## AgPd₂Sb(110) surface in Fm3̄m, 11.4 Å thick film
HSE results
remark: doubtful: it includes the strain energy of another functional's geometry
E_surf: 0.8 J/m²

## MgPb₃Se₂Te₂ in R3m, neutral Pb vacancy defect (Vac_Pb) (site 2 of 3), 32-atom supercell, referenced to the pure elements
MACE-MPA-0 (machine-learned potential) results
defect formation enthalpy ΔH_f: 1.2 eV

## Fe₂MnNi₂Pt in P4mm, neutral Fe vacancy defect (Vac_Fe) (next to 4 Fe, 4 Ni and 4 Pt), periodic cell with 54 atoms
vdW-DF2 results
remark: not the ground state
near-Fermi-level density of states (DOS, window half-width ≈ 0.4 eV): 1.104 states/eV per atom
spin polarization near E_F: -40.95 %
M_tot per cell: 91.13 μB
maximum local spin moment: 3.371 μB

## AsBaGe(112̄0) surface in P6̄m2, 13.7 Å thick film
LDA results
electron work function: 3.5 eV

## GeTe in P2₁2₁2₁, 2D sheet, 1L
HSE03 results
theoretical band gap E_g: 1.5 eV
measured: bulk GeTe (distorted rock salt, R3m): band gap 0.6 eV

## ZrNi3Ge2 in P63/mmc, (10-10) surface, 6.8 Å film
GGA-PBEsol results
E_surf: 2.0 J/m²

## hexagonal Si₂Y(101̄1) surface, 15.7 Å thick film
HISS results
remark: doubtful: it includes the strain energy of another functional's geometry
E_surf: 0.6 J/m²

## TaCo2Ni in P4/mmm, neutral Ta vacancy, 32-atom cell, from the pure elements
SevenNet-0 (machine-learned potential) results
defect formation enthalpy ΔH_f: 2.8 eV

## Ti2CoNi2Si4 in P-3m1, neutral Si-on-Ni antisite, 36-atom cell
GGA-PBEsol results
near-Fermi-level density of states (DOS, window half-width ≈ 0.4 eV): 0.383 states/eV per atom

## Mg₄Pd₇PtZr₄ in Cm
SevenNet-l3i5 (machine-learned potential) results
polycrystalline transverse sound velocity: 1.820 km/s
elastic-constant Debye temperature T_D: 232.5 K

## Mo₂Ta₃ in P4/mmm, neutral Mo vacancy defect (Vac_Mo) (site 1 of 2), periodic cell with 40 atoms
r²SCAN results
near-Fermi-level density of states (DOS, window half-width ≈ 0.4 eV): 0.898 states/eV per atom

## GdNbO4 in I41/a, (001) surface, 8.3 Å film
r²SCAN results
magnetic moment: 1.2 μ_B/atom

## TaWS4 in Pmmn, Nb substituting for Ta, 1 in 4
r²SCAN+D3(BJ) results
near-Fermi-level density of states (DOS, window half-width ≈ 0.4 eV): 0.407 states/eV per atom

## K₃Nb₂O₉Ti in P3̄m1, neutral K vacancy defect (Vac_K) (site 2 of 2), 30-atom supercell, referenced to the pure elements
HSE results
remark: doubtful: it includes the strain energy of another functional's geometry
defect formation enthalpy ΔH_f: 5.3 eV

## BGa₂InP₄ in Pm
GFN1-xTB (tight binding) results
mean atomic volume: 20 A^3/atom

## Au₂BiSn in P6̄m2
HSE results
theoretical band gap E_g: 0.0 eV

## Ga₂InMg₅Y₈ in P4/mmm, middle one of the dopant pairs
r²SCAN results
closest separation of the In atom pair: 5.279 Å

## AsBaFMg, (100)-cut slab, roughly 11 angstroms thick, using the ordered phase's crystallographic axes, outermost arsenic atoms replaced by antimony
GGA-PBEsol results
theoretical direct gap E_g,dir: 0.674 eV

## SnTiNb2S8 in C2
r²SCAN+SOC results
theoretical band gap E_g: 0.0 eV

## Ga₈Ru₃Y₃ in C2/m, Ru-site Cu (Cu_Ru) (4-fold site), 1 out of 6
HSE results
energy of substitution: 0.5 eV

## CaAl2O4 in P21/m, Ga substituting for Ca, 1 in 4
GGA-PBEsol results
remark: doubtful
maximum local spin moment: 0.170 μB

## AlCuMg₁₄ in P6̄m2, neutral Al on the Mg site (Al_Mg) (next to 12 Mg), 48-atom supercell, referenced to the pure elements
PET-OMAD-S (machine-learned potential) results
defect formation enthalpy ΔH_f: -0.1 eV

## RhTaZr₂ in P4/mmm, neutral Zr on the Ta site (Zr_Ta), 32-atom supercell, referenced to the pure elements
GGA-PBEsol results
defect formation enthalpy ΔH_f: 0.0 eV

## CrLuO₄ in I4₁/amd, neutral Cr vacancy defect (Vac_Cr), 36-atom supercell, referenced to the pure elements
r²SCAN results
defect formation enthalpy ΔH_f: 10.7 eV

## Hf3Zr2S6Te4 in P1, neutral S vacancy (site 4 of 6), 30-atom cell, from the pure elements
HSE06+D3(BJ) results
remark: doubtful: it includes the strain energy of another functional's geometry
defect formation enthalpy ΔH_f: 4.5 eV

## Si₅Sn in P3m1, neutral Si on the Sn site (Si_Sn) (site 1 of 2), periodic cell with 36 atoms
r²SCAN results
mean outward relaxation of the nearest neighbours around the defect: -0.183 Å
greatest distance moved by any host atom: 0.232 Å

## Na₂SbScTe₄ in P2/m, Sb-site Pb (Pb_Sb), 1 out of 4
GGA-PBEsol results
energy of substitution: 0.0 eV

## ordered MgS₀.₅Te₀.₅(112̄0) surface in R3m, 8.5 Å thick film
PBEsol+SOC results
theoretical band gap E_g: 2.2 eV

## CuHfMgZn in F4̄3m
MACE-MPA-0 (machine-learned potential) results
bulk modulus B: 96 GPa

## FeNi₂Pt₄ in Immm
r²SCAN results
remark: doubtful: it includes the strain energy of another functional's geometry
mixing energy relative to FeNi₆ and FePt₆ in the Immm structure: -90.23 meV atom⁻¹

## Ag₂Cu₃, (101)-cut slab, thickness ~8 Å, Ir replacing the outermost Ag atoms
HSE12 results
near-Fermi-level density of states (DOS, window half-width ≈ 0.2 eV): 0.368 states/eV per atom

## ordered In₀.₄Ga₀.₆N in I4̄m2, N-site O (O_N) (site 2 of 3), 1 out of 25
r²SCAN+rVV10 results
energy of substitution: -1.8 eV